| Crystal | Symmetry | Case | observed | Theory | Remark | Cell volume per atom [Å³/atom] |
|---|---|---|---|---|---|---|
| IrRh | P4/mmm | - | - | BLYP | - | 15.0 |
| Ba2PI | R-3m | - | - | DFT (LDA) | - | 37.7 |
| ScAlAs<sub>2</sub> | P3m1, #156 | - | - | DFT-PBEsol | - | 25.4 |
| NiCu3 | Pmmm | - | - | DFT-PBEsol | - | 11.0 |
| NbC | Pm-3m, #221 | - | NbC (Fm-3m): volume = 11.16 Å³/atom (diffraction) | DFT (LDA) | - | 13.3 |
| Cd<sub>2</sub>AuSn | F-43m, #216 | - | - | DFT-PBEsol | - | 21.4 |
| hexagonal NiSe | P63/mmc | - | volume = 15.51 Å³/atom (diffraction) | TPSS | - | 15.2 |
| frankdicksonite (BaF<sub>2</sub>) | - | - | volume = 19.86 Å³/atom (diffraction) | DFT-PBEsol | - | 19.5 |
| fluorite-type AuIn<sub>2</sub> | - | - | volume = 22.91 Å³/atom (diffraction) | DFT-PBE | - | 24.9 |
| zinc blende ZnS | F-43m, #216 | - | volume = 19.09 Å³/atom (diffraction) | PBE+D3(BJ) | - | 19.4 |
| AuAg<sub>2</sub>Sb | P3m1, #156 | - | - | SevenNet-0 (machine-learned potential) | doubtful: it relaxed to a cell whose proportions differ from the given one's by over 8% | 20.8 |
| InN | F-43m, #216 | - | InN (P63mc): volume = 15.39 Å³/atom (diffraction) | PET-OMAD-S (machine-learned potential) | - | 15.5 |
| Ga2InAs2Sb | I-4m2 | - | - | DFT-PBE | - | 27.7 |
| rhombohedral LiNbO<sub>3</sub> | R3c, #161 | at 8 GPa | LiNbO3 (R3c) at ambient pressure: volume = 10.62 Å³/atom (300 K, diffraction) | DFT-PBEsol | - | 9.9 |
| TiNbC<sub>2</sub> | P4/mmm, #123 | - | - | DFT-PBE | - | 10.8 |
| AlB<sub>2</sub>P<sub>2</sub>As | I-4m2, #119 | +0.5% uniaxial strain along [001] | - | PET-OMAD-S (machine-learned potential) | - | 15.0 |
| nickeline (NiAs) | P63/mmc | - | volume = 14.07 Å³/atom (diffraction) | DFT-r2SCAN | - | 14.1 |
| epsilon-TiH2 | I4/mmm | - | volume = 7.25 Å³/atom (diffraction) | DFT-PBEsol | - | 7.0 |
| AlN | - | at 8 GPa | AlN (P63mc) at ambient pressure: volume = 10.43 Å³/atom (diffraction) | DFT-PBE | - | 10.2 |
| L21-TiNi<sub>2</sub>Al | - | - | - | DFT (LDA) | - | 12.0 |
| MgZnSe2 | P3m1 | - | - | DFT-PBEsol | - | 24.3 |
| AlBP2 | P3m1 | -1.5% uniaxial strain along [1-100] | - | DFT-PBEsol | - | 15.6 |
| VAs | P6<sub>3</sub>/mmc, #194 | - | - | DFT-PBE | - | 15.3 |
| W3Nb2 | I4/mmm | - | - | DFT-r2SCAN | - | 16.6 |
| GaP | - | - | volume = 20.24 Å³/atom (diffraction) | DFT-PBE | - | 21.3 |
| Zn<sub>3</sub>CdO<sub>4</sub> | Pm-3m, #221 | - | - | DFT-PBEsol | - | 10.7 |
| hexagonal La<sub>2</sub>O<sub>3</sub> | - | -2.4% uniaxial strain along [0001] | unstrained La2O3 (Ia-3): volume = 18.62 Å³/atom (diffraction) | DFT-PBEsol | - | 15.8 |
| K3NaBr4 | Pm-3m | - | - | PET-OMAD-S (machine-learned potential) | - | 33.2 |
| K<sub>4</sub>ZnAs<sub>2</sub> | R-3m, #166 | - | volume = 36.67 Å³/atom (293 K, diffraction) | SevenNet-0 (machine-learned potential) | - | 38.3 |
| bcc Ba | - | +1.2% uniaxial strain along [111] | unstrained Ba (Im-3m): volume = 62.50 Å³/atom (5 K, diffraction) | DFT (LDA) | - | 50.2 |
| HfSiC2 | P3m1 | - | - | DFT-PBEsol | - | 13.0 |
| hexagonal close-packed Os | - | - | volume = 13.98 Å³/atom (diffraction) | SevenNet-l3i5 (machine-learned potential) | - | 14.4 |